DFT results

* RbAuBr3 (C2/m): DFT (r2SCAN) average volume per atom 34.2 Å^3/atom; vs experiment: volume = 33.93 Å³/atom (diffraction)
* NaMn2AlO6 (C2/m): hybrid DFT (HSE06) theoretical energy band gap 3.53 eV
* CuFeF6 (R-3): hybrid DFT (HSE06) average volume per atom 12.6 Å^3/atom
* Ni6O7 (C2/m): r2SCAN+U D_calc 6.20 g/cm3, density of states at the Fermi level 0.074 per eV per atom
* CuIrTeSe3 (P21): DFT (r2SCAN) D_calc 8.57 g/cm3, E_coh per atom 3.73 eV/atom
* GdNb2B2H4 (Cmmm): DFT (r2SCAN) theoretical energy band gap 0.00 eV
* Li2CoMnS4 (I-4): DFT (r2SCAN) enthalpy of formation -0.91 eV/atom
* Rb4BiAs3 (C2221): r2SCAN+rVV10 theoretical energy band gap 0.87 eV
* Ce2Ni2Sn (Immm): DFT (r2SCAN) average volume per atom 21.1 Å^3/atom
* CsKFe2O4 (I-4), transition: Curie: r2SCAN fit to orders, mean field mean-field T_C from exchange constants fitted to the energies of magnetic configurations 1873 K
* Na4Ba3N (P63/m): DFT (r2SCAN) enthalpy of formation -0.24 eV/atom
* chalcopyrite CuBS2: DFT-PBEsol average volume per atom 13.8 Å^3/atom
* P4S10 (P-1): r2SCAN+D4 enthalpy of formation -0.21 eV/atom; vs experiment: formation enthalpy = -309 kJ/mol (298 K)
* Zn2Fe2O5 (P63/mmc): r2SCAN+U, by a search for non-collinear orders net magnetic moment (non-collinear calculation) 0.00 μB per formula unit
* Sm2(OH)3F3 (P-6): vdW-DF-cx D_calc 5.65 g/cm3
* FeIr3Ga2 (P-3m1): DFT-PBE enthalpy of formation -0.26 eV/atom
* TlYbS2 (R-3m): DFT (r2SCAN) average volume per atom 25.3 Å^3/atom
* rocksalt RhH: DFT (r2SCAN) average volume per atom 8.1 Å^3/atom
* SrY2Al2O7 (I4/mmm): r2SCANh theoretical energy band gap 5.30 eV
* Tl3Fe2Cl9 (P-3m1), transition: Néel: r2SCAN+U+rVV10 fit to orders Curie–Weiss temperature Θ_CW from exchange parameters fitted to magnetic orderings -371 K, magnon bandwidth from energy mapping 28 meV, spin-wave velocity (total-energy mapping) 11.4 km/s
* Y3Si5 (P-62m): DFT-PBE average volume per atom 19.7 Å^3/atom
* Ba3Fe3O7 (P4/mmm): r2SCAN+U enthalpy of formation -2.29 eV/atom
* CsPd2P2 (I4/mmm): r2SCAN+rVV10 net magnetization 0.00 μB per atom
* EuIn2 (Imma): DFT-PBE average volume per atom 28.7 Å^3/atom; vs experiment: EuIn2 (P63/mmc): volume = 28.11 Å³/atom (diffraction)